Simulation summary

Si₂Ge₅C in P4̄2m by GFN1-xTB (tight binding) -> mean atomic volume 21 A^3/atom
Al4In2Ga2Te3Se5 in Pm by PBE+D3(BJ) -> ΔH_f -0.5 eV/atom
Nb₄CN₃ in Pm3̄m by PBEsol -> mean atomic volume 11 A^3/atom
WMoS2Te2 in P3m1, Bi substituting for W, 1 in 4 by PBEsol (remark: doubtful: it includes the strain energy of another functional's geometry) -> substitution energy E_sub 4.0 eV
CdPbSSe(112̄0) surface in R3m, film thickness 4.1 Å by PET-OMAD-S (machine-learned potential) -> surface energy per unit area 0.2 J/m^2
Sn2SSeTe2 in P3m1, neutral Sn-on-Te antisite (site 2 of 2), 24-atom cell, from the pure elements by PBE+D3(BJ) -> formation energy -0.2 eV
Sn2S3Se in Ima2, Te substituting for Se, 1 in 4 by HSE06 -> calculated maximum gap around the Fermi energy 1.099 eV, calculated E_LUMO − E_HOMO 1.099 eV
LiCl, (101̄0) slab, ~14 Å thick by PBEsol -> ionisation energy 7.5 eV
HfMoAs₂ in Imm2 by PBEsol -> ΔH_f -0.7 eV/atom
ScInGeSiO7 in P1 by PBEsol -> density ρ 4.594 g/cm^3, mean distance to the closest neighbouring atom 1.759 Å, lattice parameter along the a axis 4.832 Å, b lattice parameter 5.443 Å, cell length c 5.448 Å, average distance from Sc to its 6 nearest neighbors 2.116 Å
AuMn in Pm3̄m by PBE+rVV10L -> mean density of states in a window of roughly ±0.4 eV centred on E_F 0.593 states/eV per atom, largest single-site spin moment (m_max) 3.754 μB [lab value: AuMn (phase not stated): ordered moment 4.6 μB (for Mn, neutron diffraction)]
ferroelectric LiNbO₃(112̄0) surface, film thickness 7.7 Å by HSE06@PBE -> ionisation energy 8.3 eV
ferroelectric LiTaO₃(112̄0) surface, film thickness 10.3 Å by PBE -> EA 3.3 eV
IrPtNi₂Si₄ in Pm, Al incorporated on the Ni sublattice (site 2 of 2), substitution level 1/8 by PBEsol -> mean density of states in a window of roughly ±0.4 eV centred on E_F 0.301 states/eV per atom
EuIn₂Bi₂ in P3̄m1 by PBEsol -> lattice parameter along the a axis 5.301 Å, cell length c 6.519 Å, density ρ 8.367 g/cm^3, mean distance to the closest neighbouring atom 3.148 Å, shortest interatomic distance d_min 3.057 Å
WMo₃N₄ in P6̄m2, neutral native N interstitial, 32-atom supercell by r2SCAN -> displacement d_max of the most displaced host atom 0.490 Å
Au₄Al(101̄1) surface in R3̄m, film thickness 10.3 Å by EAM (force field) -> surface energy per unit area 1.1 J/m^2
Al₆Te₂SSe₃, Sb incorporated on the Se sublattice (site 2 of 2) in a sheet, substitution level 1/9 by PBEsol (remark: doubtful) -> EA 5.0 eV
HfZrTi2N2 in Cmmm, (100) surface, 7.0 Å film by r2SCAN (remark: doubtful: it includes the strain energy of another functional's geometry) -> surface energy per unit area 2.1 J/m^2
β-cristobalite SiO₂ in I4̄2d, Al incorporated on the Si sublattice, doped at 1 in 8, biaxially strained by +1% in the (001) plane by LDA -> substitution energy E_sub 2.7 eV
MoSeS in C2/m, 2D sheet, 1 layer thick by PBE+D3(BJ) -> calculated electronic band gap 1.7 eV [lab value: MoSeS (Janus 1H monolayer, P3m1): optical gap 1.75 eV (monolayer, 77 K, photoluminescence)]
HfTi₄S₅Se₅ in P3m1 by r2SCAN+D3(BJ) -> ΔH_f -1.5 eV/atom
TiMo in Cmmm, (010) surface, 9.2 Å film by WC (remark: doubtful: it includes the strain energy of another functional's geometry) -> surface energy per unit area 2.4 J/m^2
Cd₄S₃Se in P3m1 by r2SCAN -> lattice parameter along the a axis 4.207 Å, cell length c 13.69 Å
InAgTe₂(1 0 0) surface in P4̄2₁m, film thickness 14.7 Å by PBE -> surface energy per unit area -0.1 J/m^2
InPN₂ in P3m1, 2D sheet, number of layers: 3 by PBE+D3(BJ) -> mean distance to the closest neighbouring atom 1.812 Å, out-of-plane distance between the outermost atoms 18.11 Å, average layer-to-layer distance 7.190 Å
ThCoAu in P63/mmc by PBEsol -> mean atomic volume 20 A^3/atom
Pb₂SSe(1 0 0) surface in Pmn2₁, film thickness 8.6 Å by HSEsol -> calculated electronic band gap 1.5 eV [lab value: bulk PbS0.5Se0.5 (alloy, Fm-3m): band gap 0.33 eV (300 K)]
GeSiO4 in Pmn21, (100) surface, 4.2 Å film by PBEsol -> calculated lowest direct bandgap 0.451 eV
Mg₆SbP₂As in C2/m by PBEsol (remark: doubtful: the cell and its end members may not have kept one structure) -> enthalpy of mixing ΔH_mix from the R3̄m end members Mg₆P₃As and Mg₆Sb₃As 3.365 meV per atom
β-Li₃PO₄, Sn incorporated on the P sublattice, substitution level 1/4 by PBE -> lattice parameter along the a axis 6.259 Å, b lattice parameter 5.414 Å, cell length c 4.950 Å, average bond length at the dopant site (4 nearest neighbors) 1.972 Å, lattice volume change on a per-atom basis 5.592 %
WMo₃S₈ in Pmm2, Bi incorporated on the Mo sublattice (site 2 of 3), substitution level 1/6 by optB88-vdW -> substitution energy E_sub 6.4 eV